Calculated properties

r2SCAN meta-GGA predicts that hafnium-site zirconium (Zr_Hf) in Al3Co4Hf in P4/mmm (1 in every 4 substituted) has a density of states within about 0.4 eV of the Fermi level of 0.404 states/eV per atom, a spin polarisation near the Fermi level of 44.70 %, a net spin moment of the cell of 5.921 μB and a largest spin moment on one atom of 0.561 μB. HSE06 hybrid DFT predicts that Rb5CuBiSb in R3m has a bulk modulus of 13 GPa. MACE-MPA-0 (machine-learned potential) predicts that NiVBaP2 in I-4m2 has a lowest optical phonon at the zone centre (negative if imaginary) of 87.02 cm⁻¹. DFT (PBEsol) gives SnSrO3 in Imma a calculated widest gap near the Fermi level of 1.906 eV and a calculated gap between filled and empty levels of 1.906 eV. Experimentally, SnSrO3 (Pnma) has a band gap of 4.1 eV. rVV10 gives an isolated sheet of CoI3 in C2/m (3-layer slab) (remark: doubtful) an electron effective mass of 2.38 electron masses. HSE06 hybrid DFT predicts that neutral interstitial nitrogen (N_i) in SnTi4Te8 in R-3m (26-site supercell) has a calculated gap between filled and empty levels of 0.055 eV and a largest spin moment on one atom of 0.946 μB. r2SCAN meta-GGA gives platinum-site copper (Cu_Pt) (next to 4 Mg and 8 Pt) in GaPt6Mg in P4/mmm (1 in every 24 substituted) a density of states within about 0.4 eV of the Fermi level of 0.631 states/eV per atom. r2SCAN meta-GGA predicts that the (11-20) surface of Rh3Co4 in R3m (5.2 Å film) has a magnetic moment of 1.61 μB per atom. r2SCAN meta-GGA gives AlMoSr4O8 in Cmmm a lattice constant a of 5.406 Å, a lattice constant b of 12.65 Å and a lattice constant c of 5.460 Å. HSE06 hybrid DFT gives neutral antisite tantalum on the tungsten sublattice (Ta_W) (site 3 of 3) in MoW3Ta2N6 in Cm (36-atom simulation cell, with respect to the elemental phases) (remark: doubtful: it includes the strain energy of another functional's geometry) a formation energy of -2.37 eV. HSE06 hybrid DFT gives a (001)-oriented surface of CsTeSe3 in P2_1/c (film thickness 13.1 Å) a calculated smallest direct gap of 1.550 eV. DFT (PBEsol) predicts that a (11-20)-oriented surface of Ga4InP5 in R3m (film thickness 7.8 Å) has a surface energy of 0.78 J/m². DFT (PBEsol) gives a (010)-oriented surface of Pt5Rh2Fe2 in Fmmm (film thickness 11.4 Å) a density of states within about 0.2 eV of the Fermi level of 1.224 states/eV per atom, a spin polarisation near the Fermi level of -8.30 % and a largest spin moment on one atom of 3.033 μB. DFT (PBEsol) predicts that a (100)-oriented surface of Sc5CO5 in C2/m (film thickness 14.2 Å) has a surface energy of 2.50 J/m². HSE06 hybrid DFT predicts that Cd substituting for Cu in Ti4Cu2O in Fd-3m (1 in 8) has a substitution energy of 1.24 eV. HSE06 hybrid DFT gives a (010)-oriented surface of PbIn2HgCl4 in C2/m (film thickness 6.5 Å) a calculated band gap of 2.54 eV. DFT (PBEsol) predicts that neutral antisite iron on the aluminum sublattice (Fe_Al) (site 1 of 2) in Al3Co4Fe in P4/mmm (32-site supercell) has a density of states within about 0.4 eV of the Fermi level of 0.493 states/eV per atom, a spin polarisation near the Fermi level of 2.29 %, a net spin moment of the cell of 25.61 μB and a largest spin moment on one atom of 2.807 μB. r2SCAN meta-GGA predicts that Ni2FePt2Si2 in C2/m has a calculated band gap of 0.00 eV. MACE-MPA-0 (machine-learned potential) predicts that a (100)-oriented surface of ZnCu2Au in I-4m2 (film thickness 7.5 Å) has a surface energy of 1.13 J/m². HSE06 hybrid DFT predicts that a (11-20)-oriented film of Zr3O (ca. 11 Å thick, outermost zirconium exchanged for titanium) (remark: doubtful) has a work function of 2.99 eV. r2SCAN meta-GGA gives scandium-site zirconium (Zr_Sc) in Sc2C in P-3m1 (1 in every 18 substituted) a density of states within about 0.4 eV of the Fermi level of 0.756 states/eV per atom. HSE06 hybrid DFT predicts that a (100)-oriented surface of Pb2SeTe in I4_1/amd (film thickness 6.3 Å) has an ionization energy of 4.74 eV. DFT (PBEsol) predicts that a (10-10)-oriented surface of ReB2-type RuB2 (film thickness 7.5 Å) has a surface energy of 2.55 J/m². r2SCAN meta-GGA predicts that a neutral indium monovacancy (V_In) in InHg2CuSe4 in Cm (32-site supercell) has a mean outward shift of the defect site's first shell of neighbours of -0.133 Å and a largest shift of a host atom of 0.374 Å. DD-r2SCANH predicts that WK3O3F3 in R3 has a calculated widest gap near the Fermi level of 8.858 eV and a calculated gap between filled and empty levels of 8.858 eV. In the lab, WK3O3F3 (phase not stated) shows a band gap of 4.3 eV (single crystal, inter-band transition energy). r2SCAN+rVV10 predicts that cobalt-site iridium (Ir_Co) in Al5CoNb in P4/mmm (1 in every 4 substituted) has a substitution energy of -1.07 eV. r2SCAN+SOC gives Zn substituting for Sn in Ca5Sn2Sb in Fmmm (1 in 8) (remark: doubtful: it includes the strain energy of another functional's geometry) a substitution energy of 1.66 eV. r2SCAN50 gives TiSr3O5 in I4/mcm a calculated widest gap near the Fermi level of 7.971 eV and a calculated gap between filled and empty levels of 7.971 eV. SOGGA predicts that the (100) surface of VNi3 in Pmmn (8.1 Å film) has a density of states within about 0.2 eV of the Fermi level of 0.898 states/eV per atom. LAK predicts that δ3-MoN has a density of states within about 0.4 eV of the Fermi level of 0.361 states/eV per atom. MS1 predicts that titanium-site niobium (Nb_Ti) (site 3 of 3) in Al2Ti3HfC2 in P3m1 (1 in every 12 substituted) has a substitution energy of 0.23 eV. r2SCAN meta-GGA gives a (10-10)-oriented surface of In6Y2La in P6/mmm (film thickness 22.1 Å) a work function of 4.10 eV.